Computed values

KZn4PO3 (P-6m2) was studied in DFT (r2SCAN), where its calculated E_gap equals 0.92 eV. AlGa3O6 (Cm) (at a pressure of 10 GPa) was studied in DFT-PBE, where its calculated E_gap equals 2.88 eV. In experiments on Al0.5Ga1.5O3 (alloy, monoclinic beta, C2/m), the band gap is 5.15 eV (film, XPS energy loss onset). Cr3Se4 (C2/m) (using the Ni3Se4 cell parameters) was studied in DFT-PBE, where its calculated E_gap equals 0.00 eV. HgCdBr4 (P-4m2) ((001) in-plane biaxial strain of +1.5%) was studied in r2SCAN+D3(BJ), where its calculated E_gap equals 2.12 eV. Ga2AlN3 (Cm) (+1.5% biaxial strain in the (001) plane) was studied in HSE06@PBE, where its calculated E_gap equals 3.69 eV. When Ga2AlN3 (alloy, P63mc) is measured, the band gap is 4.09 eV (film, photoluminescence peak). A 2D form of Bi2SSeTe was studied in hybrid DFT (HSE06), where its calculated E_gap equals 1.82 eV. Ga5InN6 (Cm) was studied in DFT (r2SCAN), where its calculated E_gap equals 1.59 eV. Within hybrid DFT (HSE06), a 2D form of WSeTe is found to have a calculated E_gap of 1.78 eV. AlInN2 (P3m1) ((11-20) in-plane biaxial strain of -2%) was studied in DFT-PBE, where its calculated E_gap equals 0.97 eV. In experiments on Al0.5In0.5N (alloy, wurtzite, P63mc), the optical gap is 2.56 eV (film, sputtered on sapphire, degenerate n-type 10^20-10^21 cm-3, Burstein-Moss shifted). Within DFT (r2SCAN), HfZrO4 (P21/c) is found to have a calculated E_gap of 4.28 eV. AlSb (F-43m) was studied in r2SCAN+D4, where its calculated E_gap equals 1.48 eV. Measurements on it find a band gap of 1.62 eV (zincblende). PtRu3 (P-6m2) ((0001) in-plane biaxial strain of -0.5%) was studied in revPBE, where its calculated E_gap equals 0.00 eV. MgCaAsI (Pmm2) ((001) plane strained biaxially by +3%, remaining dimensions unchanged) was studied in GW (G₀W₀@PBE), where its calculated E_gap equals 1.93 eV. Within DFT-PBEsol, CaAl2ZrO6 (R32) (at 4.5 GPa) is found to have a calculated E_gap of 3.76 eV. GeSi11C2 (R3m) was studied in DFT-PBE, where its calculated E_gap equals 0.00 eV. RbPbBr3 (Pm-3m) (at 2 GPa) was studied in DFT (LDA), where its calculated E_gap equals 0.74 eV. In2PAs (F-43m) ((001) in-plane biaxial strain of -2.4%) was studied in HSE06@PBE, where its calculated E_gap equals 0.83 eV. Zr4CN3 (Pm-3m) ((001) in-plane biaxial strain of +1.2%) was studied in DFT-PBEsol, where its calculated E_gap equals 0.00 eV. HfZrS4 (R-3m) was studied in optB88-vdW (remark: doubtful: the gap is so narrow that the bands may be crossed or inverted), where its calculated E_gap equals 0.02 eV. Hf2BiKO6 (Pmm2) was studied in hybrid DFT (HSE06), where its calculated E_gap equals 4.49 eV. ScSi2TaO8 (I-4m2) (uniaxial [001] strain of -1%) was studied in hybrid DFT (HSE06), where its calculated E_gap equals 5.23 eV. Within DFT-PBEsol, rock-salt CsCl (Fm-3m) (at 1.5 GPa) is found to have a calculated E_gap of 5.02 eV. Experiment gives CsCl (Pm-3m) at ambient pressure a band gap of 8.3 eV. BiAlCa3Ba3O2 (P-4m2) was studied in DFT (r2SCAN), where its calculated E_gap equals 0.00 eV. MoZr3N4 (Cmmm) was studied in DFT-PBE, where its calculated E_gap equals 0.00 eV.